First-principles data

Formula	Symmetry	Case	Method	Result	measured
fergusonite LaNbO<sub>4</sub>	C2/c	(010) biaxial strain, ε = -0.5%	PBEsol	theoretical band gap 3.6 eV	LaNbO4 (C2/c): optical gap 4.35 eV (from a fit that allows for excitons, at an unstated temperature, by diffuse reflectance, on a powder)
W<sub>3</sub>Mo	C2/m	atomic ordering with Immm symmetry	PBEsol	volume 16 Å³ per atom	-
NbMoN2	P-3m1	at 10 GPa	SCAN	density of states within about 0.2 eV of the Fermi level 0.378 states/eV per atom; mean Fermi velocity 6.347 10⁵ m/s	-
GeSi<sub>5</sub>	P2/m	under 1 GPa	GFN1-xTB (tight binding)	mean electron effective mass 0.39 electron masses	-